| Compound | Symmetry | System | observed | Method | Remark | Result |
|---|---|---|---|---|---|---|
| NiHgF3 | Pm-3m | opposite spins on successive (001) layers | - | PBEsol | - | net moment 0.00 μB/atom |
| CuAlNCl | R3m | - | - | vdW-DF-cx | - | volume 15.6 Å³/atom |
| 1T-NbSe2 | P-3m1 | -1.5% biaxial strain in the (0001) plane | unstrained NbSe2 (P-6m2): volume = 22.24 Å³/atom (diffraction) | r²SCAN+rVV10 | - | volume 21.6 Å³/atom |
| Rb4PCl | P-6m2 | using the Cs4PCl cell parameters | - | r2SCAN | - | calculated smallest direct gap 0.550 eV |
| LaSe | Fm-3m | on the lattice of LaS | - | PBEsol | - | density of states within about 0.2 eV of the Fermi level 0.550 states/eV per atom; mean Fermi velocity 7.279 10⁵ m/s |
| tantalum disulfide (TaS2) | - | atomically thin sheet, biaxially strained in plane by +1% | - | PBEsol | without LO-TO splitting | top optical phonon 390 cm-1 |
| rutile titanium dioxide | P42/mnm | uniaxial [100] strain of +2% | unstrained TiO2 (P42/mnm): volume = 10.41 Å³/atom (diffraction) | Buckingham (force field) | - | volume 10.2 Å³/atom |
| Cs2Pb2Br3I3 | Cmmm | (010) plane strained biaxially by -0.75% | - | PBEsol | - | longest distance from Br to its first shell of neighbours 2.966 Å; strain normal to the (010) plane 0.165 % |